Task: estimate the PBEsol result for M-YTaO4 (C2/c).
Answer: calculated electronic band gap 3.95 eV
In experiments on it, the band gap is 5.0 eV (transmittance).

Q: What does PBEsol give for cubic SnCaNaK (F-43m, no. 216)?
A: The atomic volume is 30.1 Å^3/atom.

Task: estimate the HSE06 result for hexagonal CuLiLa<sub>2</sub>Si<sub>2</sub> (P-6m2, no. 187).
Answer: C<sub>33</sub> 104.5 GPa, C<sub>44</sub> 51.11 GPa, polycrystalline Poisson's ratio ν (Hill average) 0.214, polycrystalline longitudinal sound velocity 5.213 km/s, transverse acoustic velocity v<sub>T</sub> in polycrystalline form 3.144 km/s and Debye temperature derived from elastic moduli 368.1 K

Q: What does r2SCAN+rVV10 give for cristobalite-type AlPO4 (I-4) (-3% biaxial strain in the (001) plane)?
A: The calculated minimum vertical band gap is 6.630 eV.

Q: What does GFN1-xTB (tight binding) give for rhombohedral Pb<sub>5</sub>Se<sub>4</sub>Te (R-3m, no. 166) (-2% (0001) biaxial strain) (remark: without LO-TO splitting)?
A: The ω<sub>max</sub>(Γ) is 195 cm⁻¹.

Task: estimate the r2SCAN result for monoclinic V<sub>2</sub>GaAlO<sub>8</sub> (Cm, no. 8).
Answer: formation energy -2.57 eV atom⁻¹

Q: What does HSE06 give for tetragonal InCuSr<sub>2</sub>O<sub>3</sub>Te (P4/nmm, no. 129)?
A: The atomic volume is 18.0 Å^3/atom.

Q: What does SevenNet-l3i5 (machine-learned potential) give for orthorhombic V<sub>2</sub>TiZrN<sub>4</sub> (Pmmm, no. 47)?
A: The wavenumber of the lowest-lying optical phonon at the Brillouin zone centre (negative if imaginary) is -29.96 cm⁻¹.

Task: estimate the PBEsol result for hexagonal NiRu<sub>2</sub>Mo<sub>3</sub> (P-6m2, no. 187).
Answer: C<sub>33</sub> 498.1 GPa, C<sub>44</sub> 114.0 GPa, polycrystalline Poisson's ratio ν (Hill average) 0.327, polycrystalline longitudinal sound velocity 6.269 km/s, transverse acoustic velocity v<sub>T</sub> in polycrystalline form 3.179 km/s and Debye temperature derived from elastic moduli 441.4 K

Task: estimate the r2SCAN+D4 result for triclinic In<sub>2</sub>MgSeS<sub>3</sub> (P1, no. 1) (+3.6% uniaxial strain parallel to [100]).
Answer: wavenumber of the lowest-lying optical phonon at the Brillouin zone centre (negative if imaginary) 77.88 cm⁻¹, ⟨ε<sub>∞</sub>⟩ 5.107 and static refractive index n(0) averaged over directions 2.260

Task: estimate the PBEsol result for Lu4Se3S3 (Pmc21).
Answer: compression modulus 75 GPa

Task: estimate the PBEsol result for rhombohedral RhFrF<sub>6</sub> (R-3, no. 148).
Answer: compression modulus 9 GPa

Task: estimate the PBEsol result for PdSe2 (Pa-3) (at 4 GPa).
Answer: atomic volume 18.7 Å^3/atom
As measured, PdSe2 (Pbca) at ambient pressure has a volume of 21.20 Å³/atom (diffraction).

Q: What does DD-RSH-CAM give for tetragonal Bi<sub>2</sub>Na<sub>2</sub>O<sub>2</sub>SSe (P4mm, no. 99) (-0.75% uniaxial strain parallel to [001])?
A: The calculated electronic band gap is 1.91 eV.

Task: estimate the LDA result for SnGeSb2S5 (R3m).
Answer: density of states within about 0.2 eV of the Fermi energy 0.125 states/eV per atom

Task: estimate the MS-PBEl result for rhombohedral TiMgN<sub>2</sub> (R-3m, no. 166).
Answer: calculated minimum vertical band gap 1.741 eV

Task: estimate the r2SCAN result for ZnTe (P6422) (+2.4% biaxial strain in the (11-20) plane).
Answer: atomic volume 26.7 Å^3/atom
As measured, unstrained ZnTe (F-43m) has a volume of 28.22 Å³/atom (diffraction).

Task: estimate the BEEF-vdW result for La4Mg3Ga (R-3m) (at 1 GPa).
Answer: calculated electronic band gap 0.00 eV

Q: What does PBEsol give for orthorhombic Y<sub>2</sub>S<sub>2</sub>Se (Immm, no. 71) ([010]–[100] shear strain: +6.75%)?
A: The E<sub>strained</sub> − E<sub>unstrained</sub> is 10.08 meV per atom and the shear stress τ is 1.794 GPa.

Task: estimate the r2SCAN result for MgBePb2P4 (I-4).
Answer: formation energy -0.15 eV atom⁻¹

Q: What does HSE06 give for galena (PbS) (Fm-3m) (+1.5% shear strain between [110] and [001])?
A: The calculated electronic band gap is 0.69 eV.
Measurements on unstrained PbS (Fm-3m) find a band gap of 0.41 eV (direct).

Q: What does r2SCAN give for tetragonal AlGa<sub>4</sub>AgSe<sub>8</sub> (P-42m, no. 111)?
A: The directionally averaged hole effective mass (harmonic mean) is 0.887 m₀.

Task: estimate the PET-OMat-S (machine-learned potential) result for monoclinic Bi<sub>2</sub>Ag<sub>2</sub>RbNaK<sub>2</sub> (Pm, no. 6).
Answer: transverse acoustic velocity v<sub>T</sub> in polycrystalline form 1.167 km/s and Debye temperature derived from elastic moduli 117.5 K

Task: estimate the M08-SO result for monoclinic CaC<sub>2</sub>N<sub>2</sub>S<sub>2</sub> (C2/c, no. 15).
Answer: calculated electronic band gap 6.93 eV

Task: estimate the PBEsol+D3(BJ) result for AgAl3As2Te2 (P-4m2) (-1.6% biaxial strain in the (100) plane).
Answer: E<sub>strained</sub> − E<sub>unstrained</sub> 4.717 meV per atom and half-trace of the in-plane stress tensor (compression negative) -1.843 GPa

Task: estimate the SCAN result for orthorhombic Al<sub>2</sub>Ga<sub>3</sub>As<sub>4</sub>Sb (Imm2, no. 44) (remark: doubtful: it includes the strain energy of another functional's geometry).
Answer: formation energy -0.38 eV atom⁻¹

Q: What does HSE06 give for cubic CuNiRhSc (F-43m, no. 216)?
A: The calculated electronic band gap is 0.00 eV.

Task: estimate the PET-OMAD-S (machine-learned potential) result for rhombohedral PtAlS<sub>2</sub> (R-3m, no. 166).
Answer: wavenumber of the lowest-lying optical phonon at the Brillouin zone centre (negative if imaginary) 86.61 cm⁻¹

Task: estimate the HSE06 result for beta′-MoO3 (P21/c) (+2% biaxial strain in the (001) plane).
Answer: calculated minimum vertical band gap 2.361 eV
When MoO3 (orthorhombic alpha-MoO3, Pnma) is measured, the smallest direct gap is 3.2 eV (nanostructure, diffuse reflectance spectroscopy).

Task: estimate the TM result for cubic CuNi<sub>4</sub>Sc (F-43m, no. 216).
Answer: density of states within about 0.2 eV of the Fermi energy 1.032 states/eV per atom

Q: What does HSE06 give for tetragonal ZnNb (P4/mmm, no. 123)?
A: The compression modulus is 151 GPa.

Q: What does PBEsol give for cubic CuSc<sub>5</sub>S<sub>8</sub> (F-43m, no. 216) (remark: without LO-TO splitting)?
A: The ω<sub>max</sub>(Γ) is 379 cm⁻¹.